Calculated properties

| crystal | space group | system | theory | remark | result | observed |
|---|---|---|---|---|---|---|
| ScAlO3 | R3c, rhombohedral | uniaxial strain ε = -1.2% along [0001] | PBEsol | without LO-TO splitting | highest phonon wavenumber at q = 0 (without LO–TO splitting) 709 cm-1 | - |
| LiPbAlP2 | Pmmm, orthorhombic | - | PBEsol | - | D(E) averaged from about 0.2 eV below to about 0.2 eV above EF 0.404 states/eV per atom | - |
| LaB3C3 | R3m | - | r²SCAN | - | computed band-gap energy 0.00 eV | - |
| PbB2GeO6 | R-3 | -1.5% biaxial strain in the (0001) plane | HSE06@PBE | - | computed band-gap energy 5.19 eV | - |
| CoNiO2 | P2/m | - | PBE | - | mean bond length between the Co site and its 6 nearest neighbours 2.106 angstrom | - |
| wurtzite BeO | P63mc | +3.6% biaxial strain in the (0001) plane, other dimensions held | HSE06 | - | computed lowest direct band-gap energy E_dir 8.489 eV | unstrained BeO (P63mc): band gap = 10.5 eV (300 K, average over anisotropy) |
| NbPI | P-6m2 | - | PBEsol | doubtful: it includes the strain energy of another functional's geometry | E_f -0.39 eV/atom | - |
| CdHgZnTe3 | P3m1 | -0.8% uniaxial strain along [11-20] | Stillinger-Weber (force field) | - | E(ε) − E(0) 0.346 meV atom⁻¹; uniaxial normal stress (compression negative) -0.438 GPa | - |
| W3GeSi5 | Cm | -3% biaxial strain in the (010) plane | PBE | doubtful | D(E) averaged from about 0.2 eV below to about 0.2 eV above EF 0.087 states/eV per atom | - |
| WMoS4 | - | sheet, biaxial in-plane strain ε = +2.25% | PBEsol | - | lowest zone-center optical phonon frequency (negative if imaginary) 137.5 cm-1 | - |
| SnSiO4 | Fmmm | - | MACE-MPA-0 (machine-learned potential) | - | atomic volume 23.3 Å³/atom | - |
| Sr3Ti2SnO9 | P4/mmm, tetragonal | - | rigid-ion Morse (force field) | - | elastic stiffness coefficient c44 110.4 GPa | - |
| CdZn5S3Se3 | Cm | - | Stillinger-Weber (force field) | - | lowest zone-center optical phonon frequency (negative if imaginary) 82.98 cm-1 | - |
| LiMg5O3F5 | R3m, rhombohedral | - | SevenNet-0 (machine-learned potential) | - | E_f -3.01 eV/atom | - |
| GaAl4As5 | R3m | - | HSE06 | - | computed band-gap energy 2.03 eV | - |
| ScYO3 | Cm, monoclinic | - | r²SCAN | - | lowest zone-center optical phonon frequency (negative if imaginary) 57.17 cm-1; relative permittivity εr (electronic contribution, averaged over directions) 4.047; directionally averaged long-wavelength refractive index 2.012 | - |
| GaBP2 | P3m1, trigonal | (0001) plane strained biaxially by +0.5% | GW (G₀W₀@PBEsol) | - | computed lowest direct band-gap energy E_dir 1.682 eV | - |
| Hg4TeO7 | F-43m, cubic | - | AM05 | - | computed band-gap energy 0.00 eV | - |
| MgZnO2 | P-4m2 | -3% biaxial strain in the (001) plane | r²SCAN | - | atomic volume 11.6 Å³/atom | - |
| As2S2Te | I4_1md, tetragonal | lattice parameters set to Sb2S2Te values | HSE06@PBE | - | computed lowest direct band-gap energy E_dir 2.119 eV | - |
| TaNbN2 | Imm2 | on the lattice of TaWN2 | r²SCAN | - | D(E) averaged from about 0.2 eV below to about 0.2 eV above EF 0.043 states/eV per atom | - |
| 2H-WS2 | - | uniaxial strain ε = -0.75% along [11-20] | GFN1-xTB (tight binding) | doubtful: it relaxed to a cell whose proportions differ from the given one's by over 8% | lowest zone-center optical phonon frequency (negative if imaginary) 22.31 cm-1 | - |
| Ge2Sb2Te5 | Cm | +3% uniaxial strain along [001] | PBE | - | E(ε) − E(0) 3.995 meV atom⁻¹; uniaxial normal stress (compression negative) 1.224 GPa | - |
| Y3Co6NiC2 | P6_3/mmc, hexagonal | - | PBE | - | atomic volume 12.8 Å³/atom | - |
| Sn2GeSi | R3m, rhombohedral | - | PBE | - | D(E) averaged from about 0.2 eV below to about 0.2 eV above EF 0.179 states/eV per atom; mean magnitude of the group velocity on the Fermi surface 4.637 10⁵ m/s | - |
| Bi2InSb3Te9 | - | sheet | r²SCAN+rVV10 | doubtful | ionization potential (IP) 5.16 eV | - |
| WMo7N8 | Cm, monoclinic | - | r²SCAN | - | lattice parameter along the a axis 10.04 angstrom; lattice constant b 5.731 angstrom; lattice constant c 5.634 angstrom; mass density 9.909 g/cc; avg. NN distance rNN 2.150 angstrom; ∠(a, c) of the conventional cell 90.06 ° | - |
| Hf3S5Se | - | sheet, -0.75% biaxial strain in its plane | PBEsol | without LO-TO splitting | highest phonon wavenumber at q = 0 (without LO–TO splitting) 324 cm-1 | - |
| InBPSb | R3m, rhombohedral | at a pressure of 3 GPa | PBEsol | - | Debye characteristic temperature from elastic data 351.6 K | - |
| zinc-blende GaAs | F-43m | - | PBE | - | atomic volume 24.0 Å³/atom | volume = 22.59 Å³/atom (diffraction) |
| TiTaSe4 | P-6m2 | - | LDA | - | D(E) averaged from about 0.2 eV below to about 0.2 eV above EF 0.570 states/eV per atom | - |
| Ca2TaZrO6 | P4/mmm, tetragonal | at a pressure of 2.5 GPa | LDA | - | D(E) averaged from about 0.2 eV below to about 0.2 eV above EF 0.202 states/eV per atom | - |